InScAl2N4 [P2/m, No. 10]
functional: GW (G0W0 from PBE)
theoretical VBM–CBM gap: 3.1 eV

Mg2Pb2Li2O5 [P-3m1, No. 164], on the lattice of Li2Ba2Mg2O5
functional: HSE06@PBE
theoretical VBM–CBM gap: 1.5 eV

ZnBe3O4 [Amm2, No. 38], +2.25% uniaxial strain along [010]
functional: HSE06@PBE
theoretical VBM–CBM gap: 5.4 eV

α-MgCl2 [R-3m], +2.4% biaxial strain in the (0001) plane
functional: HSE06@PBE
theoretical VBM–CBM gap: 6.6 eV
measured: unstrained MgCl2 (R-3m): band gap 9.2 eV

SnAl2PbO6 [I-42m, No. 121]
functional: AM05
theoretical VBM–CBM gap: 0.4 eV

MgSnS2 [P4/nmm], at 6 GPa
functional: HSE06@PBE
theoretical VBM–CBM gap: 0.8 eV

Zn2CaP2 [P-3m1, No. 164], +1.5% biaxial strain in the (10-10) plane
functional: WC
theoretical VBM–CBM gap: 0.6 eV

TiO2 [Pnma], +1% biaxial strain in the (010) plane
functional: PBE
theoretical VBM–CBM gap: 2.9 eV
measured: unstrained TiO2 (phase not stated): band gap 3.2 eV

Ru5Nb4Ti [P4/mmm, No. 123]
functional: rSCAN
theoretical VBM–CBM gap: 0.0 eV

GeSi2N4 [Pm, No. 6]
functional: PBE+D3
theoretical VBM–CBM gap: 3.5 eV

NbLaO4 [I4_1/a, No. 88], +1.5% biaxial strain in the (001) plane
functional: HSE06
remark: doubtful: the step to a band edge, which was taken from another method's bands, may not hold here
theoretical VBM–CBM gap: 5.7 eV
measured: unstrained NbLaO4 (monoclinic fergusonite, C2/c): band gap 4.35 eV (powder, UV-vis diffuse reflectance)

TlGaAlP3 [Imm2]
functional: HSE06@PBE
theoretical VBM–CBM gap: 1.6 eV